Simulation summary

Within PET-OMat-S (machine-learned potential), In2Ga2PAs2Sb in Pmm2 ([001] axis strained uniaxially by -1.6%) is found to have a V/N of 27 Å³/atom.

In the lab, unstrained Sr3Co2O5Cl2 (I4/mmm) shows a volume of 15.33 Å³/atom (diffraction). Within MACE-MPA-0 (machine-learned potential), Ruddlesden–Popper Sr3Co2O5Cl2 ((001) biaxial strain, ε = -1%) is found to have a V/N of 16 Å³/atom.

Within DFT (PBEsol), the copper scandium gallium oxide CuScGaO4 in R3m is found to have a V/N of 11 Å³/atom.

As measured, unstrained Cu6Hg3As4S12 (R3) has a volume of 20.31 Å³/atom (diffraction). Within DFT (PBEsol), Cu6Hg3As4S12 in R3 (+3% uniaxial strain along [0001]) is found to have a V/N of 20 Å³/atom.

Within PET-OMat-S (machine-learned potential), HfSnS3O in Cm ([010] axis strained uniaxially by +2.4%) is found to have a V/N of 22 Å³/atom.

Measurements on Bi (R-3m) find a volume of 34.99 Å³/atom (4 K, diffraction). Within revPBE, simple cubic Bi in Pm-3m is found to have a V/N of 36 Å³/atom.

Within DFT (PBEsol), iron palladium in R-3m (ferromagnetic (11-20) sheets with alternating magnetization) is found to have a V/N of 13 Å³/atom.

Measurements on K2PtBr6 (Fm-3m) find a volume of 30.80 Å³/atom (diffraction). cubic potassium hexabromoplatinate was studied in DFT (PBEsol), where its V/N equals 30 Å³/atom.

Within r2SCAN meta-GGA, Ti2GaP3 in P-6m2 is found to have a V/N of 16 Å³/atom.

Within DFT (PBEsol), Fe6CoPt in P4/mmm (+1% biaxial strain in the (001) plane) is found to have a V/N of 12 Å³/atom.

HfTiSi4 in Amm2 (-1% uniaxial strain along [100]) was studied in MACE-MPA-0 (machine-learned potential), where its V/N equals 15 Å³/atom.

Bi4AsO4Br in C2/m was studied in DFT (PBE), where its V/N equals 20 Å³/atom.